InAlN₂ (I-42d, #122) by PBEsol => volume 13 Å³ per atom
Cs4SnS4 (P-43m), +1.2% biaxial strain in the (001) plane by PBEsol => computed smallest direct gap 2.279 eV
MgZn5O6 (Cm) by MACE-MPA-0+D3(BJ) (machine-learned potential) => energy of formation -1.8 eV per atom
MnCl2 (C2/m) by PBE0 => net moment 0.0 μB per atom
LaPtBi (F-43m, #216), in the unit cell of LuPtBi by LDA => lowest optical phonon at the zone centre (negative if imaginary) 128.8 cm⁻¹
Ti₂VPt (Fm-3m, #225) by r2SCAN => elastic Debye temperature 371.8 K
CuGaO₂ (P3m1, #156), (0001) plane strained biaxially by -0.5% by LDA => net moment 0.0 μB per atom
ε-InSe, (0001) plane strained biaxially by -1.6% by GW (G₀W₀@PBE) => computed band gap 1.2 eV [expt.: unstrained InSe (P-6m2): band gap = 1.31 eV (4 K, near-band-edge photoluminescence peak)]
MoTe₄Br (P-1, #2), external pressure of 4 GPa by r2SCAN+D3(BJ) => computed smallest direct gap 0.862 eV
Cs₂SeBr₆ (Fm-3m, #225) by PBEsol => density 4.489 g/cm³, mean distance to the nearest neighbour 2.844 Å, lattice constant a 10.68 Å, mean distance from the Cs site to its 12 nearest neighbours 3.779 Å
HfSeO, two-dimensional (2D) nanosheet by r2SCAN => computed band gap 1.5 eV
PtPdSi (Pm), +1.5% biaxial strain in the (001) plane by PBEsol => density of states within about 0.2 eV of the Fermi level 0.208 states/eV per atom, energy relative to the unstrained cell 4.124 meV/atom, mean in-plane stress, positive in tension 2.949 GPa
TaNbRu6 (P4/mmm), -0.8% biaxial strain in the (001) plane by PET-MAD-S 1.6 (machine-learned potential) => volume 14 Å³ per atom
Rb₂SBr₃I₃ (R3m, #160), applied [0001]–[1-100] shear of +3% by GLLB-SC (remark: doubtful) => hole mass (harmonic mean over directions) 0.913 m_e
Ir2PtRuSi4 (Pm) by MACE-MPA-0 (machine-learned potential) (remark: without LO-TO splitting) => top optical phonon 410 cm⁻¹
Al₂Cu (P4/mmm, #123) by PBE => lattice constant a 4.125 Å, lattice constant c 2.883 Å, density 3.978 g/cm³, mean distance to the nearest neighbour 2.516 Å [expt.: Al2Cu (C16, I4/mcm): density = 4.357 g/cm³]
HfWO₅ (Pmn2₁, #31), (100) plane strained biaxially by +2% by r2SCAN (remark: doubtful) => energy relative to the unstrained cell 11.20 meV/atom
Al2TeSe (R3m), +2.25% shear strain between [11-20] and [0001] by PBE+D3(BJ) => mean distance to the nearest neighbour 2.547 Å, shortest distance from Se to its first shell of neighbours 2.504 Å, longest distance from Se to its first shell of neighbours 2.506 Å
BaGaSnH (P3m1) by MACE-MPA-0 (machine-learned potential) => lowest optical phonon at the zone centre (negative if imaginary) 86.72 cm⁻¹
Sc2InGaN4 (P21/m), -0.8% biaxial strain in the (001) plane by PBEsol => volume 11 Å³ per atom
GeSi₂ (P3m1, #156), -2% uniaxial strain parallel to [0001] by Tersoff (force field) => lowest optical phonon at the zone centre (negative if imaginary) 103.2 cm⁻¹
Al2GaAs3 (I-4m2), +1% biaxial strain in the (110) plane by HSE06@PBE => computed band gap 1.9 eV
Ga3As2Sb (F222), Imm2 order by PBEsol => lattice constant a 5.816 Å, lattice constant b 5.817 Å, lattice constant c 17.44 Å, density 5.413 g/cm³, mean distance to the nearest neighbour 2.499 Å
KSnF₃ (Pm-3m, #221) by SevenNet-l3i5 (machine-learned potential) => longitudinal speed of sound in a polycrystal 4.265 km/s, transverse speed of sound in a polycrystal 2.096 km/s, elastic Debye temperature 254.5 K